Calculated properties

Compound	Space group	Case	experiment	Theory	Remark	Incompressibility [GPa]
orthorhombic YCuS2O8	#38	-	-	MACE-MPA-0 (machine-learned potential)	doubtful: it relaxed to a cell whose proportions differ from the given one's by over 8%	37
tetragonal In2AlPAs2	#119	-	-	DFT-LDA	-	68
CsCl-type VFe	-	on the lattice of VRu	unstrained VFe (Pm-3m): bulk modulus 176 GPa (ultrasonic pulse-echo)	DFT-LDA	-	114
cubic HfVSi	#216	-	-	PET-OMat-S (machine-learned potential)	-	80
monoclinic TaWMo2	#10	-	-	DFT (PBE)	-	255
rhombohedral ordered NaTa0.5Nb0.5O3	#146	-	-	SevenNet-0 (machine-learned potential)	-	111
monoclinic ordered Mg0.375Cd0.5Hg0.125Se	#6	-	-	SevenNet-0 (machine-learned potential)	-	44
alpha-AuTi3	Pm-3m	-	-	PET-OMAD-S (machine-learned potential)	-	130
trigonal Au5CuSn6	#164	-	-	SevenNet-0 (machine-learned potential)	-	70
orthorhombic TiPtSi2	#51	-	-	PET-OMat-S (machine-learned potential)	doubtful: it relaxed to a cell whose proportions differ from the given one's by over 8%	153
rhombohedral ordered GeS0.5Se0.5	#166	-	-	SevenNet-0 (machine-learned potential)	-	57
tetragonal ordered Ge0.5Si0.5O2	#82	-	-	rigid-ion Morse (force field)	doubtful	123
rhombohedral antimony(III) selenide	-	-	Sb2Se3 (Pnma): bulk modulus 30 GPa (powder, pressure-volume equation of state)	vdW-DF-cx	-	35
monoclinic Sc4Ir7Co	#12	-	-	MACE-MPA-0 (machine-learned potential)	-	212
Cd2AsBr	R3m	-	-	PET-OMat-S (machine-learned potential)	-	20
trigonal Fe3Co4Ni2Ge3	#164	-	-	PET-OMat-S (machine-learned potential)	-	160
trigonal Ta2ZrMoC2	#156	-	-	PET-OMAD-S (machine-learned potential)	-	208
VWN2	P-3m1	-	-	PET-OMat-S (machine-learned potential)	-	350
fluorite-type PtGa2	#225	on the lattice of PtAl2	-	DFT (PBEsol)	-	143
B2 IrAl	-	-	-	MACE-MPA-0 (machine-learned potential)	-	266
orthorhombic ordered AlSb0.25As0.75	#38	-	-	SevenNet-l3i5 (machine-learned potential)	-	60
trigonal CdZn5STe5	#156	-	-	Stillinger-Weber (force field)	-	57
rock-salt ScN	Fm-3m	-	bulk modulus 221 GPa (powder, synchrotron XRD in a diamond anvil cell to 53.9 GPa)	PET-MAD-S 1.6 (machine-learned potential)	-	203
orthorhombic GaB3N3P	#25	-	-	PET-OMat-S+D3(BJ) (machine-learned potential)	-	108